First-principles data

[GGA-PBEsol] Ag2ZnSiSSe3 (Cm), Cm ordered phase, 67% dissimilar pairs: calculated band gap = 0.46 eV
[MACE-MPA-0 (machine-learned potential)] ordered Mo0.5W0.5RhCo2 (Amm2): G_Hill = 133.3 GPa, E_Hill = 342.8 GPa, νH = 0.286, polycrystalline P-wave velocity = 6.136 km s⁻¹, transverse elastic wave velocity in the polycrystal = 3.357 km s⁻¹, θD from the mean sound velocity = 478.2 K
[GGA-PBEsol] intermetallic Y2Rh2Co (Immm), under 15 GPa: DOS within ~0.2 eV of EF = 0.968 states/eV per atom, spin polarization P close to the Fermi level = -46.39 %, maximum site-projected spin moment = 0.878 μB
[HSE] Cd6BeS3Te4 (R3m), under 4 GPa: calculated direct gap Eg,dir = 1.004 eV
[LAK] tungsten arsenide (WAs2) (C2/m): calculated band gap = 0.00 eV
[SevenNet-0 (machine-learned potential)] paratellurite (TeO2), +1% [001] uniaxial strain: average volume per atom = 15.9 Å3/atom [experiment: unstrained TeO2 (P41212): volume 14.70 Å³/atom (diffraction)]
[r2SCAN+D3(BJ)] 3R-GaSe, +0.5% [11-20] uniaxial strain: CBM effective mass = 0.14 mₑ [experiment: unstrained GaSe (hexagonal, P63/mmc): electron mass 1.6 m_e (along c)]
[GGA-PBEsol] Fe6GaIn (P4/mmm): c13 = 163.8 GPa, c33 = 212.0 GPa, c44 = 128.0 GPa, maximum site-projected spin moment = 2.434 μB, νH = 0.330
[r²SCAN] Ga6P2AsSb3 (P3m1): lattice parameter a = 4.113 Å, cell length c = 20.39 Å, ρ = 5.118 g/cm3, average nearest-neighbor distance = 2.476 Å
[GGA-PBEsol] Mn4CoPtNi4 (P4/m), +2% biaxial strain in the (001) plane (remark: not the ground state): average volume per atom = 11.8 Å3/atom
[PET-OMat-S+D3(BJ) (machine-learned potential)] Sn3Si3N8 (C2): θD from the mean sound velocity = 539.6 K
[LDA] C9H5N (P-1): hole effective mass (harmonic mean over directions) = 3.023 mₑ
[r2SCAN-L] NaLaIn2I6 (R3), -4.5% uniaxial strain along [0001]: calculated band gap = 2.60 eV
[r²SCAN] intermetallic TaNbNiAl (F-43m), in the unit cell of TaMoNiAl: net magnetic moment μ = 0.00 μB per atom
[r²SCAN] intermetallic AgCo4 (I4/m) (remark: doubtful: it includes the strain energy of another functional's geometry): heat of formation = 0.27 eV/atom
[TPSS] BaCaSnBiO6 (F-43m), under 12 GPa: DOS within ~0.2 eV of EF = 0.103 states/eV per atom
[BEEF-vdW] intermetallic TiCo (Pm-3m): DOS within ~0.2 eV of EF = 0.939 states/eV per atom, average vF = 3.369 10⁵ m/s, spin polarization P close to the Fermi level = 47.19 %, maximum site-projected spin moment = 0.984 μB
[r²SCAN] La2MnZnAs2S2 (P-4m2), (100) plane strained biaxially by +1%, remaining dimensions unchanged: maximum site-projected spin moment = 4.057 μB
[TASK] ordered Cd0.5Zn0.5Te (P-4m2): CBM effective mass = 0.14 mₑ
[HSE] vanadium indium oxide (V2InO6) (C2/m), (001) plane strained biaxially by +2.25%, remaining dimensions unchanged: net magnetic moment μ = 0.11 μB per atom
[r²SCAN] strontium magnesium sulfide (Sr2MgS3) (P-3m1): average volume per atom = 24.0 Å3/atom
[SevenNet-l3i5 (machine-learned potential)] 4H-ZnS (P63mc), +1% uniaxial strain along [0001]: strain energy = 0.661 meV per atom, σ_uniaxial (tensile > 0) = 1.047 GPa
[rVV10] SbCl5 (P21/c), under 1 GPa: average volume per atom = 25.5 Å3/atom [experiment: SbCl5 (P21/c) at ambient pressure: volume 27.27 Å³/atom (diffraction)]
[LDA] intermetallic Fe4PtPdNi2 (Cmmm), under 5 GPa: calculated band gap = 0.00 eV